Task: estimate the GGA-PBE result for the (11-20) surface of CsK3Cl4 (R-3m) (9.2 Å film).
Answer: IP 5.72 eV

Q: What does GGA-PBE give for an Ag dopant on a Cu site (Ag_Cu) in A-site-ordered perovskite SrCu₃Sn₄O₁₂ (substitution level 1/6)?
A: The largest single-site spin moment (m_max) is 0.608 μ_B.

Q: What does revPBE give for the (001) surface of Au3Cd2 (C2/m) (4.7 Å film)?
A: The work function φ is 4.05 eV.

Q: What does TPSS give for Sn₃SiGe₅C₉ (#157) (remark: doubtful: it includes the strain energy of another functional's geometry)?
A: The mixing enthalpy with respect to P3m1 SnSi₂C₃ and P3m1 SnGe₂C₃ is -1.165 meV per atom.

Q: What does r2SCAN+D3(BJ)-ATM give for BaCaHfSnO₆ (#82)?
A: The ΔEf is -3.07 eV atom⁻¹.

Task: estimate the r²SCAN result for a neutral O vacancy (next to 1 Ge, 1 Si and 1 Sn) in SnGeSi2O8 (Immm) (36-atom cell, from the pure elements).
Answer: formation energy E_f 4.48 eV

Task: estimate the r²SCAN result for the (10-10) surface of ZrTi2N3 (P-3m1) (8.0 Å film).
Answer: mean NN distance 2.031 angstrom, film thickness measured between the outermost atomic centers 6.813 angstrom and smallest interatomic separation 1.947 angstrom

Q: What does HSE06+D3(BJ) give for the monoclinic hafnium oxide(001) surface (#14) (5.3-Å-thick slab)?
A: The calculated band-gap energy is 5.86 eV.
As measured, bulk HfO2 (monoclinic, P21/c) has a band gap of 6.0 eV (approximate).

Q: What does GGA-PBE give for a neutral Cl vacancy (V_Cl) (6-fold site) in Suzuki-type Li₆MgCl₈ (supercell size: 30 atoms)?
A: The total spin magnetic moment of the cell is 1.001 μ_B and the largest single-site spin moment (m_max) is 0.011 μ_B.

Task: estimate the rev-vdW-DF2 result for neutral H in an interstitial position (Hᵢ) in indium gallium aluminum nitride (In₃GaAl₂N₆) (#156) (supercell size: 36 atoms).
Answer: calculated occupied-unoccupied gap 0.000 eV

Q: What does r2SCAN+SOC give for a neutral Mo vacancy (V_Mo) (next to 1 Ge and 9 Si) in Mo₃GeSi₅ (#42) (27-atom simulation cell, with respect to the elemental phases) (remark: doubtful: it includes the strain energy of another functional's geometry)?
A: The formation energy E_f is 4.01 eV.

Q: What does PET-MAD-S 1.6 (machine-learned potential) give for In₆Al₄As₈SbP (#1)?
A: The bulk elastic modulus is 59 GPa.

Task: estimate the r2SCAN+rVV10 result for a two-dimensional crystal of rhombohedral antimony selenide (1-layer).
Answer: IP 5.57 eV
Measurements on Sb2Se3 (orthorhombic, Pbnm setting, Pnma) find an ionisation energy of 5.13 eV ((100) face, XPS valence band edge and secondary electron cut-off).

Task: estimate the GGA-PBEsol result for Al substituting for Zn in ScZnInO4 (R3m) (1 in 4) (remark: doubtful).
Answer: total spin magnetic moment of the cell 0.189 μ_B and largest single-site spin moment (m_max) 0.035 μ_B

Q: What does GGA-PBE give for a neutral Si vacancy (V_Si) in tetragonal tungsten disilicide (#139) (27-atom supercell, W-rich conditions) (remark: doubtful: it includes the strain energy of another functional's geometry)?
A: The formation energy E_f is 1.98 eV.

Task: estimate the GGA-PBE result for a (010)-oriented surface of niobium tungsten silicide (NbWSi₄) (#65) (12.1-Å-thick slab).
Answer: work function φ 4.30 eV

Task: estimate the WC result for a W dopant on a Nb site (W_Nb) in NbMoCN (#156) (substitution level 1/9) (remark: doubtful: it includes the strain energy of another functional's geometry).
Answer: substitutional energy 0.75 eV

Task: estimate the r²SCAN result for vanadium cadmium germanide (V₆CdGe) (#200) (remark: doubtful).
Answer: electronic density of states near the Fermi level (within about 0.4 eV) 1.335 states/eV per atom

Q: What does revPBE+D3(BJ) give for a film, in (112̄0) orientation, of ordered InP₀.₅Sb₀.₅ (≈9-Å-thick layer, film plane {110} in the underlying cubic frame, outermost Sb exchanged for Bi)?
A: The electron affinity (EA) is 3.61 eV.

Q: What does PBE+D3(BJ) give for a two-dimensional crystal of BiSbTe₃ (#160) (number of layers: 3) (remark: doubtful)?
A: The electron affinity (EA) is 4.45 eV.

Task: estimate the MACE-MPA-0 (machine-learned potential) result for barium niobium ruthenium oxide (Ba₂NbRuO₆) (#225).
Answer: transverse elastic wave velocity in the polycrystal 3.121 km/s and Debye temperature ΘD from the average sound velocity 433.1 K

Q: What does GGA-PBEsol give for a (001)-oriented surface of indium tungsten oxide (In₂WO₆) (#136) (19.3-Å-thick slab)?
A: The electron affinity (EA) is 3.57 eV.

Task: estimate the GGA-PBEsol result for the GeSi₂C₂Sn(112̄0) surface (#156) (3.5-Å-thick slab).
Answer: mean NN distance 1.922 angstrom, film thickness measured between the outermost atomic centers 3.139 angstrom and smallest interatomic separation 1.770 angstrom

Q: What does GGA-PBE give for the CrB-type niobium monoboride(001) surface (7.9-Å-thick slab)?
A: The work function φ is 3.46 eV.
When NbB (Cmcm) is measured, the work function is 3.58 eV (extrapolated to 0 K from linear high-temperature dependence).

Task: estimate the GGA-PBEsol result for a (11-20) film of Ca2N (about 9 Å thick, with Ba for the outermost Ca).
Answer: mean NN distance 2.345 angstrom, thickness d from the bottommost to the topmost atom 7.744 angstrom and substituent–host NN distance in the slab 2.389 angstrom

Task: estimate the GGA-PBE result for a two-dimensional crystal of molybdenum dibromide dioxide (MoO₂Br₂).
Answer: IP 6.96 eV

Task: estimate the PET-OMat-S+D3(BJ) (machine-learned potential) result for neutral H in an interstitial position (Hᵢ) in Ti₂Ge₂SeS (#99) (24-atom simulation cell, with respect to the elemental phases).
Answer: formation energy E_f 1.03 eV

Task: estimate the GGA-PBE result for the Na-Mg-In-Pb compound Na₈Mg₃InPb₄ (#187).
Answer: electronic density of states near the Fermi level (within about 0.4 eV) 0.252 states/eV per atom

Q: What does GGA-PBE give for a (110)-oriented surface of nickel disilicide (NiSi₂) (#225) (5.7-Å-thick slab)?
A: The work function φ is 4.90 eV.
When NiSi2 (Fm-3m) is measured, the work function is 5.03 eV.

Task: estimate the PBE0 result for a (100)-oriented surface of scandium tantalate (ScTaO₄) (#65) (13.3-Å-thick slab).
Answer: calculated band-gap energy 3.05 eV

Q: What does GGA-PBE give for scandium bismuth aluminum oxide (Sc₂BiAlO₆) (#148)?
A: The elastic modulus C33 is 209.5 GPa, the elastic modulus C44 is 50.19 GPa, the max. Γ phonon freq. (computed cell) is 619.7 1/cm, the Poisson's ratio (Hill) is 0.286, the isotropic aggregate VP is 6.483 km/s and the transverse elastic wave velocity in the polycrystal is 3.551 km/s.

Task: estimate the GGA-PBEsol result for Ni substituting for Pt in RhPt (R-3m) (12.5% Ni).
Answer: lattice parameter a 2.713 angstrom, unit-cell parameter c 13.20 angstrom, mean dopant-site bond length (CN = 12) 2.687 angstrom and relative change in volume per atom -1.794 %